Calculated properties

## Cs<sub>2</sub>PbCdBr<sub>6</sub> (space group #123)
HSE06 results
calculated bandgap energy: 1.51 eV

## cubic calcium titanate, at 6 GPa
GW (G₀W₀@PBE) results
calculated bandgap energy: 3.48 eV
experiment: CaTiO3 (perovskite, Pnma) at ambient pressure: band gap = 3.5 eV (approximate)

## W<sub>4</sub>S<sub>3</sub>Se<sub>5</sub> (space group #156), P3m1-ordered, unlike-pair fraction 30%
GGA-PBE results
calculated bandgap energy: 0.71 eV

## rock-salt GaN (space group Fm-3m)
HSE06 results
calculated bandgap energy: 1.88 eV
experiment: GaN (2H, P63mc): band gap = 3.44 eV (direct)

## Ge<sub>2</sub>SbNbO<sub>6</sub> (space group #38)
PBE0 results
calculated bandgap energy: 3.16 eV

## MgY<sub>2</sub>S<sub>4</sub> (space group #187), in the MgY<sub>2</sub>Se<sub>4</sub> lattice
HSE06 results
calculated bandgap energy: 2.89 eV
experiment: unstrained MgY2S4 (monoclinic): band gap = 2.38 eV

## SnGe (space group P63mc), +2.4% biaxial strain in the (11-20) plane
GGA-PBEsol results
calculated bandgap energy: 0.00 eV

## HgPSe<sub>2</sub> (space group #166)
GGA-PBE results
calculated bandgap energy: 0.00 eV

## BAlNAs (space group #26), in the BAlNP lattice
r²SCAN+D3(BJ) results
calculated bandgap energy: 0.48 eV

## Pd<sub>2</sub>GeSi (space group #11), (001) biaxial strain, ε = +1.2%
GGA-PBEsol results
calculated bandgap energy: 0.00 eV

## CuPt-ordered Ga2PAs (space group R3m)
PBE0 results
calculated bandgap energy: 2.61 eV
experiment: Ga2PAs (alloy, F-43m): band gap = 2.0 eV (300 K)

## RhGe (space group Pnma), +2.4% uniaxial strain along [100]
r²SCAN results
calculated bandgap energy: 0.00 eV
experiment: unstrained RhGe (B31 (MnP type), Pnma): band gap = 0 eV (a metal, no gap)

## InAlAsP (space group #25), +2% axial strain in the [100] direction
LDA results
calculated bandgap energy: 0.74 eV

## TiMoRu<sub>2</sub>Si<sub>2</sub> (space group #26), in the TiMoCo<sub>2</sub>Si<sub>2</sub> lattice
GGA-PBE results
calculated bandgap energy: 0.00 eV

## GeSi<sub>4</sub> (space group #166), (0001) biaxial strain, ε = -1%
GGA-PBEsol results
calculated bandgap energy: 0.40 eV
experiment: Si0.8Ge0.2 (alloy, amorphous): optical gap = 1.62 eV (film, hydrogenated (a-Si1-xGex:H), glow discharge)

## CdHgSe<sub>2</sub> (space group #156)
HSE06 results
calculated bandgap energy: 0.60 eV

## ilmenite-type cadmium metastannate
HSE06@PBE results
calculated bandgap energy: 2.72 eV
experiment: band gap = 3.07 eV (ilmenite)

## Sc<sub>3</sub>Ga<sub>2</sub>AlN<sub>6</sub> (space group #8), at 4 GPa
GGA-PBE results
calculated bandgap energy: 2.12 eV

## Ni<sub>2</sub>RhCo (space group #225)
GGA-PBEsol results
calculated bandgap energy: 0.00 eV

## AgCrP<sub>2</sub>Se<sub>6</sub>, two-dimensional structure
WC results
calculated bandgap energy: 0.93 eV

## Cs<sub>2</sub>Pb<sub>2</sub>Cl<sub>3</sub>Br<sub>3</sub> (space group #25)
GGA-PBEsol results
calculated bandgap energy: 1.69 eV
experiment: CsPbBr1.5Cl1.5 (alloy, Pnma): band gap = 2.6 eV (diffuse reflectance)

## Ta4OsFe2Ir (space group R-3m), -2.4% uniaxial strain along [0001]
GGA-PBE results
calculated bandgap energy: 0.00 eV

## B2 ScAl, +2.4% (001) biaxial strain, out-of-plane dimension fixed
revPBE results
calculated bandgap energy: 0.00 eV

## HfGe<sub>2</sub>Si<sub>3</sub>N<sub>8</sub> (space group #5), (001) biaxial strain, ε = -2%
rSCAN results
calculated bandgap energy: 2.37 eV